We ran DFT (r2SCAN) on Ba4Ag4Si2Te9 [Pbam, no. 55] and found that its calculated VBM–CBM gap is 0.63 eV. We ran DD-r2SCANH with spin-orbit coupling on Sr7ZrSi6O21 [R-3, no. 148] and found that its calculated VBM–CBM gap is 8.14 eV. We ran hybrid DFT (HSE06) on RbK3(TeO3)2 [P-3, no. 147] and found that its calculated VBM–CBM gap is 4.73 eV. When Y7InCr8Te8O48 [P-1, no. 2] is calculated with r2SCANh, the calculated VBM–CBM gap is 3.77 eV. When Ge3Se2S [C2/m, no. 12] is calculated with hybrid DFT (HSE06), the calculated VBM–CBM gap is 0.16 eV. We ran G0W0 with spin-orbit coupling on K2Pb2Ge2O7 [P-3] and found that its calculated VBM–CBM gap is 5.01 eV. We ran an optimally tuned hybrid with spin-orbit coupling on RuSbS [P21/c, no. 14] and found that its calculated VBM–CBM gap is 1.20 eV. Experiment gives NaBiO3 (R-3) a band gap of 2.62 eV. We ran hybrid DFT (HSE06) on ilmenite sodium bismuthate and found that its calculated VBM–CBM gap is 2.67 eV. When ScZr [P-6m2, no. 187] is calculated with DFT-PBEsol, the calculated VBM–CBM gap is 0.00 eV. Experimentally, Al4SiC4 (hexagonal wurtzite-type Al4SiC4, P63mc) has a band gap of 2.5 eV (phase modulated spectroscopic ellipsometry). When Al4SiC4 [Pnma, no. 62] is calculated with hybrid DFT (HSE06), the calculated VBM–CBM gap is 2.04 eV. When In3AlP4 (alloy, P63mc) is measured, the band gap is 2.05 eV (nanostructure, 300 K, cathodoluminescence). We ran DD-r2SCANH with spin-orbit coupling on In3AlP4 [P-43m] and found that its calculated VBM–CBM gap is 2.26 eV. When Ga7AlAs8 [F-43m, no. 216] is calculated with DFT (r2SCAN), the calculated VBM–CBM gap is 1.08 eV. When Ba4CaTi5O15 [Cm, no. 8] is calculated with hybrid DFT (HSE06), the calculated VBM–CBM gap is 3.76 eV. We ran GW (G₀W₀@r2SCAN) on NdIO5 [C2/c, no. 15] (start: r²SCAN) (remark: 4f levels left out) and found that its calculated VBM–CBM gap is 3.75 eV. We ran GW (G₀W₀@r2SCAN) on Mg2CdZn2Te5 [I-4m2, no. 119] (start: r²SCAN) and found that its calculated VBM–CBM gap is 2.70 eV. We ran hybrid DFT (HSE06) on Gd2W4O15 [P21/c] and found that its calculated VBM–CBM gap is 5.49 eV. We ran r2SCAN+rVV10 on CuMg2AlTe4 [I-42m, no. 121] and found that its calculated VBM–CBM gap is 1.95 eV. When TaMn3 [P3m1, no. 156] is calculated with r2SCAN+rVV10, the calculated VBM–CBM gap is 0.00 eV. We ran hybrid DFT (HSE06) on Zn2GeSiN4 [P21] and found that its calculated VBM–CBM gap is 4.18 eV. We ran hybrid DFT (HSE06) on Sr4V4O11 [Pm, no. 6] and found that its calculated VBM–CBM gap is 1.96 eV. We ran hybrid DFT (HSE06) on Ca16CN8F7 [P-1, no. 2] and found that its calculated VBM–CBM gap is 1.45 eV. When Ca16MnSi7O32 [P1, no. 1] is calculated with hybrid DFT (HSE06), the calculated VBM–CBM gap is 2.92 eV. When InAsTe3 [Cmc21, no. 36] is calculated with hybrid DFT (HSE06), the calculated VBM–CBM gap is 0.74 eV. We ran hybrid DFT (HSE06) on Na2SiAs2 [Ibam, no. 72] and found that its calculated VBM–CBM gap is 1.28 eV. We ran hybrid DFT (HSE06) on MgCd11Zn4Se16 [I-42m] and found that its calculated VBM–CBM gap is 1.81 eV. When RbNdW2O8 [C2/c, no. 15] is calculated with hybrid DFT (HSE06) (remark: 4f levels left out), the calculated VBM–CBM gap is 5.30 eV. When Gd3NbO7 [Cmcm] is calculated with hybrid DFT (HSE06), the calculated VBM–CBM gap is 4.29 eV. We ran r2SCAN+rVV10 on Zn4MnIn2Te8 [I-4m2, no. 119] and found that its calculated VBM–CBM gap is 1.07 eV. We ran DFT (r2SCAN) on HfSeI [Pmmn, no. 59] and found that its calculated VBM–CBM gap is 0.00 eV. We ran hybrid DFT (HSE06) on CaZnSiO4·H2O [Cc, no. 9] and found that its calculated VBM–CBM gap is 5.61 eV. We ran hybrid DFT (HSE06) on Sr2HfS4 [Pbam, no. 55] and found that its calculated VBM–CBM gap is 2.44 eV. When CaGa2H2 [P-3m1] is calculated with DFT (r2SCAN), the calculated VBM–CBM gap is 0.00 eV.